Computed values

Formula  Symmetry  measured  Theory  Remark  Atomic volume [A^3/atom]
Au2Al2STe3  P1  -  DFT (PBEsol)  -  26.3
GaAl4As4Sb  I-4m2  -  HSE06 hybrid DFT  -  24.1
ZrTiSn  P-62m  -  MACE-MPA-0 (machine-learned potential)  -  20.8
Ta4V4Fe3Co  P4/nbm  -  HSE06 hybrid DFT  doubtful: the cell isn't fully relaxed  14.0
YNbIr2Sb2  Pmn21  -  DFT (PBEsol)  -  21.1
Fe2Pt5Ni3  C2/m  -  EAM (force field)  -  12.7
SrAu2SnSe3S  P1  -  r2SCAN meta-GGA  -  28.3
AlCu  P21/m  AlCu (C2/m): volume 14.03 Å³/atom (diffraction)  vdW-DF-C09  -  13.5
Ir4In3Sn3  P2/m  -  DFT (PBEsol)  -  19.3
Zr3TiV6Ir2  R3m  -  BEEF-vdW  -  16.3
Zr5RuFe4  P4/mmm  -  MACE-MPA-0 (machine-learned potential)  -  16.3
NiSn  P63/mmc  volume 18.18 Å³/atom (diffraction)  r2SCAN meta-GGA  -  17.0
Ba3Zn2Sn3Pb  Cm  -  HSE06 hybrid DFT  -  33.4
UOSe  P4/nmm  volume 17.70 Å³/atom (diffraction)  DFT (PBEsol)  -  16.8
YAu  Cmcm  YAu (Pm-3m): volume 22.54 Å³/atom (diffraction)  DFT (PBEsol)  -  23.1
Fe2Co2SiGe  Pmn21  -  PET-OMat-S (machine-learned potential)  -  11.4